DFT results

Crystal  Space group  System  Theory  Remark  Result  experiment
AlB2-type HfB2  P6/mmm  -  r2SCAN  -  elastic stiffness c33 468.2 GPa; elastic stiffness c44 273.5 GPa; aggregate shear-wave velocity V_S 4.769 km s⁻¹; Debye temperature from elastic constants 726.1 K  Debye temperature 499 K (calorimetric, low-temperature heat capacity)
alpha-quartz germanium(IV) oxide  -  -  HSE06+D3(BJ)  -  computed smallest valence-to-conduction band gap at the same k-point 5.393 eV  band gap 6.6 eV (hexagonal, quartz type)
IrPtO₄  Cmmm, No. 65  +2% uniaxial strain along [100]  PBE  -  a-axis lattice constant 6.563 angstrom; b lattice parameter 6.470 angstrom; lattice constant c 3.190 angstrom; density 11.06 g/cm³; ⟨d_NN⟩ 2.001 angstrom; distance from oxygen to the closest atom in its first coordination shell 1.975 angstrom  -
Cs₂MnS₂  Ibam, No. 72  +1.5% uniaxial strain along [001], other dimensions held  WC  -  highest spin magnetic moment among all atomic sites 4.295 μ_B  -
ordered Sc₀.₅In₀.₅N  R3̄m, No. 166  +2% biaxial strain in the (0001) plane, other dimensions held  r2SCAN  -  computed band gap E_g 1.53 eV  -
VWO₅  Pmn2₁, No. 31  -  PBEsol  -  formation enthalpy -2.24 eV/atom  -
shandite-type Ni₃Sn₂S₂  -  at 10 GPa  MACE-MPA-0 (machine-learned potential)  -  volume 14.9 A^3/atom  Ni3Sn2S2 (R-3m) at ambient pressure: volume 16.25 Å³/atom (diffraction)
LiCoOSe  R3m  at 1.5 GPa  PBEsol  -  a-axis lattice constant 3.134 angstrom; lattice constant c 16.91 angstrom; density 5.568 g/cm³; ⟨d_NN⟩ 2.072 angstrom; distance from cobalt to the closest atom in its first coordination shell 2.125 angstrom; maximum first-shell Co–neighbour separation r_max 2.231 angstrom  -
ordered ZnS₀.₅Se₀.₅  P3m1, No. 156  -0.8% biaxial strain in the (0001) plane  r2SCAN  -  volume 20.9 A^3/atom  -
wurtzite aluminum monophosphide  P6₃mc, No. 186  -  GFN1-xTB (tight binding)  -  energy relative to zinc blende 4.73 meV/atom  -
Zr₂CN  Fd3̄m, No. 227  -  PBE  -  N(E) within ~0.4 eV of E_F 0.250 states/eV per atom  -
NaAgO  I4/mmm, No. 139  -  LAK  -  volume 17.7 A^3/atom  volume 17.43 Å³/atom (diffraction)
BaCl₂ (barium dichloride)  Pnma, No. 62  -3.6% biaxial strain in the (001) plane  PBEsol  without LO-TO splitting  ω_max(Γ) 213 cm⁻¹  -
Pb₂HfSnO₆  P4/mmm, No. 123  -  MACE-MPA-0 (machine-learned potential)  -  lowest ω_opt(Γ) (< 0 if imaginary) -110.9 cm⁻¹  -
BaZrO2I2  P4mm  -  PBE+D3(BJ)  -  volume 24.6 A^3/atom  -
NbMoCo4  F-43m  -3.6% biaxial strain in the (001) plane, other dimensions held  PBEsol  -  ⟨d_NN⟩ 2.371 angstrom; distance from niobium to the closest atom in its first coordination shell 2.641 angstrom; maximum first-shell Nb–neighbour separation r_max 2.782 angstrom  -
Cu2Co3Ni3  R-3m  at 20 GPa  PBE  -  N(E) within ~0.2 eV of E_F 1.197 states/eV per atom; spin polarisation near the Fermi level -75.43 %; highest spin magnetic moment among all atomic sites 1.762 μ_B  -
WC (tungsten monocarbide)  P6₃mc, No. 186  -  PBE  -  formation enthalpy 0.42 eV/atom  WC (P-6m2): formation enthalpy -0.197 eV/atom (298 K)
Pb₂ZrTiO₆ (lead zirconate titanate 50/50)  P4mm, No. 99  +0.5% uniaxial strain along [110]  PBE  -  volume 14.2 A^3/atom  -
MnAl (manganese aluminum)  Pm3̄m, No. 221  on the lattice of MnZn  r2SCAN  -  computed band gap E_g 0.00 eV  -
ordered PbS₀.₅Se₀.₅  -  freestanding sheet  HSE06  -  computed smallest valence-to-conduction band gap at the same k-point 1.813 eV  -
B1 rubidium hydride  -  +0.75% biaxial strain in the (001) plane  PET-MAD-S 1.6 (machine-learned potential)  without LO-TO splitting  ω_max(Γ) 448 cm⁻¹  -
InGaAl₂As₃Sb  P2₁, No. 4  at 6 GPa  PBEsol  -  maximum first-shell Al–neighbour separation r_max 2.566 angstrom; dilatation ΔV/V -7.656 %  -
Sn₄C₃Ge  P3m1, No. 156  +1.5% uniaxial strain along [0001]  rev-vdW-DF2  -  N(E) within ~0.2 eV of E_F 0.267 states/eV per atom  -